AlTiN2 (space group P4/mmm) by DFT (r2SCAN) -> u_rms,∥c(Al, 298 K) 0.067 angstrom, Al RMS displacement ⊥ c at 298 K 0.060 angstrom, u_rms,∥c(Ti, 298 K) 0.053 angstrom, Ti RMS displacement ⊥ c at 298 K 0.053 angstrom, u_rms,∥c(N, 298 K) 0.060 angstrom, N RMS displacement ⊥ c at 298 K 0.056 angstrom
magnesium carbonate (MgCO3) (space group P321), T = 600 K by DFT (r2SCAN) -> κ_lat 4.8 W/m-K, isotopically pure lattice thermal conductivity 4.8 W/m-K, κph with boundary scattering for 100 nm grains 4.3 W/m-K, lattice component of thermal diffusivity 1.3 mm²/s, constant-volume heat capacity 3.59 MJ/(m³ K), mode-heat-capacity-weighted average anharmonic linewidth as a percentage of frequency 3.1
Y2BiSb (space group R-3m) by PBEsol with spin–orbit coupling -> maximum phonon energy 22 meV
Sc5Sn3 (space group P63/mcm) by DFT (r2SCAN) -> zero-point volume expansion 0.41 % of volume, average atomic volume at 300 K 23.67 Å^3/atom, theoretical density at a temperature of 300 K 5.09 g/cm^3, static-lattice bulk modulus 76 GPa, incompressibility at 0 K 75 GPa, incompressibility at 300 K 73 GPa [experiment: volume 22.85 Å³/atom (diffraction)]
BaMgSn (space group Pnma), at 600 K by DFT (r2SCAN) -> lattice contribution to the thermal conductivity along a within one grain of size 100 nm 0.92 W/m-K, lattice thermal conductivity κL of an individual 100 nm crystallite along the b axis 1.1 W/m-K, lattice thermal conductivity along the c axis within a single 100 nm grain 0.76 W/m-K
PbPtF6 (space group R-3m), holes in the valence band by HSE06 with spin–orbit coupling -> S (600 K, doping 1e+18 cm⁻³) 776 μV/K, S (600 K, doping 1e+19 cm⁻³) 578 μV/K, S (600 K, doping 1e+20 cm⁻³) 379 μV/K, S (600 K, doping 1e+21 cm⁻³) 178 μV/K
Nb5Se4 (space group I4/m) by DFT (r2SCAN) (remark: has imaginary modes; without LO-TO splitting) -> highest-frequency Γ mode without LO–TO splitting 259 cm-1
Ca2InN (space group Cmcm) by DFT (r2SCAN) -> electron–phonon coupling constant λ 0.86, partial λ of the lowest three phonon branches relative to λ_tot 79 %, superconducting transition temperature 2.9 K, anisotropic superconducting transition temperature 3.9 K, McMillan Tc 3.1 K, Tc^AD 3.3 K [experiment: superconducting temperature 0.6 K (from the heat capacity's jump, on a polycrystal)]
AgBi3O2(PO4)2 (space group P1), holes in the valence band by HSE06 with spin–orbit coupling -> S (600 K, doping 1e+18 cm⁻³) 734 μV/K, S (600 K, doping 1e+19 cm⁻³) 535 μV/K, S (600 K, doping 1e+20 cm⁻³) 337 μV/K, S (600 K, doping 1e+21 cm⁻³) 143 μV/K
cesium lead carbonate fluoride (CsPb(CO3)F) (space group P-6m2), n-type carriers by r²SCAN with spin–orbit coupling -> S (300 K, doping 1e+18 cm⁻³) -532 μV/K, S (300 K, doping 1e+19 cm⁻³) -336 μV/K, S (300 K, doping 1e+20 cm⁻³) -156 μV/K, S (300 K, doping 1e+21 cm⁻³) -50 μV/K
NiMnO2(OH) (space group Cmc2_1), T = 300 K by r²SCAN+U -> κ_lat 21 W/m-K, isotopically pure lattice thermal conductivity 21 W/m-K, κph with boundary scattering for 100 nm grains 13 W/m-K, lattice component of thermal diffusivity 7.0 mm²/s, constant-volume heat capacity 2.95 MJ/(m³ K), mode-heat-capacity-weighted average anharmonic linewidth as a percentage of frequency 1.2
PdTeI (space group P4_2/mmc) by DFT (r2SCAN) -> superconducting energy gap 0.16 meV, spread in the pairing gap Δ 110 %, London penetration length 63 nm, superconducting coherence length 680 nm, renormalized Sommerfeld coefficient γ0(1 + λep) 2.8 mJ/(K² mol of formula units), total density of states at EF (spin up + spin down) 0.25 per eV per atom
K2NaInAs2 (space group Ibam) by r²SCAN with spin–orbit coupling (remark: The undoped crystal's own electrons and holes change the coefficient by 10 μV/K or more up to 10¹⁸ per cm³ at 900 K, and the second set's often at heavier doping and lower temperature too. Those values hang on the gap, and on giving electrons and holes the same relaxation time. r2SCAN usually makes a gap too narrow. HSE06 gives these bands a gap of 1.37 eV) -> S (undoped, τ ∝ 1/DOS, 900 K) -630 μV/K
monoclinic hafnia by DFT (r2SCAN) -> isotropic average of the electronic dielectric tensor 4.50, average static dielectric constant 17.2, average polar phonon energy 80 meV, average phonon energy ⟨ħω⟩ 46 meV [experiment: static permittivity 17 (monoclinic); HfO2 (phase not stated): electronic permittivity 4 (refractive index squared)]
Sr2Ca2Sb2O (space group I4/mmm) by r²SCAN and r²SCAN+rVV10 -> εs 17
SnTaNbO6 (space group Cm), electrons by r²SCAN with spin–orbit coupling -> S (300 K, doping 1e+18 cm⁻³) -559 μV/K, S (300 K, doping 1e+19 cm⁻³) -362 μV/K, S (300 K, doping 1e+20 cm⁻³) -177 μV/K, S (300 K, doping 1e+21 cm⁻³) -56 μV/K